| compound | space group | case | method | remark | result | measured |
|---|---|---|---|---|---|---|
| NiAs-type titanium(II) sulfide | - | +1% uniaxial deformation along [0001], cell otherwise fixed | optB88-vdW | - | DOS near EF (about ±0.2 eV) 0.608 states/eV per atom; average band velocity magnitude at EF 2.590 10⁵ m/s | - |
| ordered Ta0.375Nb0.625N | #156 | - | GGA-PBEsol | - | E_f -1.37 eV atom⁻¹ | - |
| ordered Ti0.5Zr0.5N | #123 | - | GGA-PBE | - | cell volume per atom 11.0 Å³/atom | - |
| ordered W0.5Mo0.5O3 | #4 | uniaxial [100] strain of +1% | GGA-PBEsol | - | d_max from O to its first coordination shell 2.031 Å; avg. transverse strain εT -0.400 % | - |
| In3YN4 | #47 | - | GFN1-xTB (tight binding) | doubtful: the cell isn't fully relaxed | cell volume per atom 6.0 Å³/atom | - |
| GaS (gallium(II) sulfide) | - | atomically thin sheet, biaxially strained in plane by -3% | GGA-PBEsol | - | ionization energy 6.43 eV | - |
| CuAu-I-type GaSb0.5As0.5 | - | - | GGA-PBEsol | - | density 5.458 g cm⁻³; average nearest-neighbour interatomic distance 2.523 Å; a 4.167 Å; cell length c 5.889 Å; average of the 4 shortest interatomic distances from the Ga site 2.553 Å | - |
| VN (vanadium mononitride) | #129 | - | vdW-DF-cx | - | D(EF) 0.753 states/eV per atom; average band velocity magnitude at EF 4.603 10⁵ m/s | - |
| Zn2Hg3BeTe6 | #8 | - | PET-MAD-S 1.6+D3(BJ) (machine-learned potential) | - | softest optical mode frequency at q = 0 (negative if unstable) 17.92 cm⁻¹ | - |
| NaYAsBr | R3m | - | PET-OMAD-S (machine-learned potential) | - | softest optical mode frequency at q = 0 (negative if unstable) 73.80 cm⁻¹ | - |
| WGeSi | Pm | +2% biaxial strain in the (001) plane | GGA-PBEsol | - | DOS near EF (about ±0.4 eV) 0.230 states/eV per atom | - |
| ordered Cd0.5Hg0.5Se | #115 | - | Stillinger-Weber (force field) | - | cell volume per atom 27.9 Å³/atom | - |
| Cd2Hg2S3Se | #156 | (11-20) in-plane biaxial strain of -0.5% | DFT-LDA | - | cell volume per atom 25.3 Å³/atom | - |
| LiNiGe3O8 | Pc | - | PBE+U | - | E_f -1.86 eV atom⁻¹ | - |
| Cd2MgCaCl8 | #10 | strained +1.12% in shear between [010] and [100] | HSE06@PBE | - | calculated energy band gap 5.13 eV | - |
| NbTa2K3S9 | #123 | - | MACE-MPA-0 (machine-learned potential) | - | E_f -0.96 eV atom⁻¹ | - |
| VTiSiGe | #25 | - | GGA-PBEsol | - | a 2.848 Å; unit cell dimension b 8.131 Å; cell length c 4.947 Å; density 5.784 g cm⁻³; average nearest-neighbour interatomic distance 2.581 Å | - |
| Cd2SeTe | P3m1 | +3% biaxial strain in the (0001) plane, other dimensions held | PET-OMat-S (machine-learned potential) | without LO-TO splitting | maximum zone-center phonon frequency (no LO-TO splitting) 151 cm⁻¹ | - |
| GeSb2Te4 (GST124) | - | atomically thin sheet, biaxially strained in plane by -1% | PET-OMat-S (machine-learned potential) | - | energy relative to the unstrained structure 1.058 meV per atom; mean in-plane 2D stress (positive = tensile) -0.717 N/m | - |
| rutile GeO2 | P42/mnm | started as Pnnm | PBE+D3(BJ) | - | E_f -1.70 eV atom⁻¹ | formation enthalpy = -580 kJ/mol (α, tetragonal) |
| ReTaS2Te2 | #156 | - | PBE+D3(BJ) | - | calculated energy band gap 0.00 eV | - |
| ScAuSi | P-6m2 | -0.5% biaxial strain in the (0001) plane | r²SCAN | - | cell volume per atom 17.6 Å³/atom | unstrained ScAuSi (P-6m2): volume = 17.42 Å³/atom (diffraction) |
| Ga2CO | P3m1 | - | r²SCAN | - | a 3.301 Å; cell length c 5.223 Å; density 5.643 g cm⁻³; average nearest-neighbour interatomic distance 1.966 Å | - |
| BiNaSe2 | #166 | - | r²SCAN | - | me* 0.20 mₑ | - |
| GaIn3Se3S | #156 | at 2 GPa | r²SCAN+D3(BJ) | without LO-TO splitting | maximum zone-center phonon frequency (no LO-TO splitting) 290 cm⁻¹ | - |
| Pd3Mg | #221 | using the MgAg3 cell parameters | SCAN | - | DOS near EF (about ±0.2 eV) 0.979 states/eV per atom | - |
| MoTiHf2Si4 | #25 | - | GGA-PBE | - | cell volume per atom 16.3 Å³/atom | - |
| InGaAlAs3 | Imm2 | - | PET-OMAD-S (machine-learned potential) | - | softest optical mode frequency at q = 0 (negative if unstable) 53.19 cm⁻¹ | - |
| FeSb2 | I4/mcm | +1% uniaxial strain along [001] | GGA-PBE | - | net spin moment 0.00 μ_B/atom | - |
| wurtzite aluminum antimonide | - | strained +1.5% in shear between [11-20] and [0001] | GW (G0W0@PBE) | - | calculated energy band gap 1.43 eV | unstrained AlSb (F-43m): band gap = 1.6 eV (300 K) |
| ordered RuGe0.5Si0.5 | #123 | - | GGA-PBEsol | - | E_f -0.50 eV atom⁻¹ | - |
| FeMo4S8 | #216 | using the V4FeS8 cell parameters | r²SCAN | - | DOS near EF (about ±0.4 eV) 0.470 states/eV per atom; spin polarization ratio near the Fermi energy 6.82 %; largest local magnetic moment (spin contribution) 3.452 Bohr magnetons | - |